formula & symmetry & theory & remark & result & measured \\
\hline
Au$_{2}$CmBr$_{5}$ & P-1, triclinic & r²SCAN+rVV10 & - & largest atomic moment 6.77 μB; magnetisation 0.00 T; lead of parallel spins over the best other order -2 meV per magnetic atom & - \\
AsCuFeI & C2/m, monoclinic & r²SCAN+rVV10 & the magnetic order is undecided & largest atomic moment 2.80 μB; magnetisation 0.35 T; size of the spin polarisation at Fermi level 22 %; lead of parallel spins over the best other order 0.0 meV per magnetic atom & - \\
BaO$_{6}$Os$_{2}$ & P4/m, tetragonal & DFT-r2SCAN & - & largest atomic moment 0.90 μB; magnetisation 0.00 T; size of the spin polarisation at Fermi level 0.00 %; lead of parallel spins over the best other order -135 meV per magnetic atom & - \\
CrO$_{3}$Sb & R-3, rhombohedral & r²SCAN+U+rVV10 & - & largest atomic moment 2.39 μB; magnetisation 0.00 T; lead of parallel spins over the best other order -48.5 meV per magnetic atom & - \\
GaGeMn$_{2}$Pd$_{2}$ & P-3m1, trigonal & DFT-r2SCAN & - & largest atomic moment 4.06 μB; magnetisation 1.01 T; size of the spin polarisation at Fermi level 3 %; lead of parallel spins over the best other order 55.7 meV per magnetic atom & - \\
Mn$_{3}$Te$_{4}$Zn & P4/nmm, tetragonal & r²SCAN+rVV10 & - & largest atomic moment 4.17 μB; magnetisation 0.00 T; lead of parallel spins over the best other order -365 meV per magnetic atom & - \\
PtTiF4 & P-1 & r²SCAN+U & the magnetic order is undecided & largest atomic moment 0.20 μB; magnetisation 0.01 T; size of the spin polarisation at Fermi level 36 %; lead of parallel spins over the best other order 0.0 meV per magnetic atom & - \\
Co3In2P4 & P21/c & r²SCAN+rVV10 & the magnetic order is undecided & largest atomic moment 0.07 μB; magnetisation 0.00 T; size of the spin polarisation at Fermi level 5 %; lead of parallel spins over the best other order 0.0 meV per magnetic atom & - \\
O$_{4}$PdRu$_{2}$ & P2/m, monoclinic & DFT-r2SCAN & - & largest atomic moment 0.38 μB; magnetisation 0.02 T; size of the spin polarisation at Fermi level 8 % & - \\
FeCN$_{3}$H$_{6}$S$_{2}$ & C2/m, monoclinic & r²SCAN+rVV10 & - & largest atomic moment 3.27 μB; magnetisation 0.00 T; lead of parallel spins over the best other order -604 meV per magnetic atom & - \\
TaCrC & P4/nmm & DFT-r2SCAN & - & largest atomic moment 2.65 μB; magnetisation 0.00 T; size of the spin polarisation at Fermi level 0.00 %; lead of parallel spins over the best other order -267 meV per magnetic atom & - \\
CuNi$_{4}$Pd$_{4}$ & I4/mmm, tetragonal & DFT-r2SCAN & the magnetic order is undecided & largest atomic moment 0.92 μB; magnetisation 0.41 T; size of the spin polarisation at Fermi level 44 %; lead of parallel spins over the best other order 1 meV per magnetic atom & - \\
MnTe$_{2}$Ti & C2/m, monoclinic & r²SCAN+rVV10 & - & largest atomic moment 4.22 μB; magnetisation 0.23 T; size of the spin polarisation at Fermi level 12 %; lead of parallel spins over the best other order -24 meV per magnetic atom & - \\
AsIrO$_{5}$ & P2$_{1}$2$_{1}$2$_{1}$, orthorhombic & r²SCAN+rVV10 & - & largest atomic moment 0.28 μB; magnetisation 0.00 T; lead of parallel spins over the best other order -6 meV per magnetic atom & - \\
Co$_{19}$IrY$_{4}$ & Amm2, orthorhombic & DFT-r2SCAN & - & largest atomic moment 1.96 μB; magnetisation 1.09 T; size of the spin polarisation at Fermi level 67 %; lead of parallel spins over the best other order 42 meV per magnetic atom & - \\
CrP2N5 & P1 & r²SCAN+rVV10 & the magnetic order is undecided & largest atomic moment 3.09 μB; magnetisation 0.35 T; lead of parallel spins over the best other order 0.0 meV per magnetic atom & - \\
MnO$_{2}$ & Pbcn, orthorhombic & r²SCAN+U & - & largest atomic moment 2.51 μB; magnetisation 0.00 T; lead of parallel spins over the best other order -13 meV per magnetic atom & MnO2 (rutile, P42/mnm): ordered moment 2.34 μB (for Mn, neutron scattering) \\
MoMn & Fd-3m & DFT-r2SCAN & - & largest atomic moment 3.27 μB; magnetisation 0.00 T; size of the spin polarisation at Fermi level 0.00 %; lead of parallel spins over the best other order -247 meV per magnetic atom & - \\
VCrMn4Co6B6 & Amm2 & DFT-r2SCAN & - & largest atomic moment 2.98 μB; magnetisation 1.40 T; size of the spin polarisation at Fermi level 49 %; lead of parallel spins over the best other order 44 meV per magnetic atom & - \\
Mg2MnWN4 & P63/mmc & DFT-r2SCAN & - & largest atomic moment 2.55 μB; magnetisation 0.00 T; size of the spin polarisation at Fermi level 0.00 %; lead of parallel spins over the best other order -33 meV per magnetic atom & - \\
FeZr$_{2}$ & I4/mmm, tetragonal & DFT-r2SCAN & - & largest atomic moment 1.92 μB; magnetisation 0.30 T; size of the spin polarisation at Fermi level 44 %; lead of parallel spins over the best other order 10.8 meV per magnetic atom & - \\
Cr$_{2}$O$_{7}$Tm$_{2}$ & Cm, monoclinic & r²SCAN+U & 4f moments left out & largest atomic moment 1.54 μB; magnetisation 0.00 T; lead of parallel spins over the best other order -25 meV per magnetic atom & - \\
CuFeO$_{2}$ & I2$_{1}$3, cubic & r²SCAN+U & - & largest atomic moment 3.76 μB; magnetisation 0.00 T; lead of parallel spins over the best other order -174 meV per magnetic atom & CuFeO2 (delafossite, rhombohedral, R-3m): saturation moment per atom 1.25 μB (powder, in a saturating field, 8 K, pulsed-field magnetization); CuFeO2 (R-3m): ordered moment 4.4 μB (for Fe, by neutron diffraction) \\
NiPd$_{5}$Te & P4/mmm, tetragonal & DFT-r2SCAN & - & largest atomic moment 1.38 μB; magnetisation 0.00 T; size of the spin polarisation at Fermi level 0.00 %; lead of parallel spins over the best other order -16 meV per magnetic atom & - \\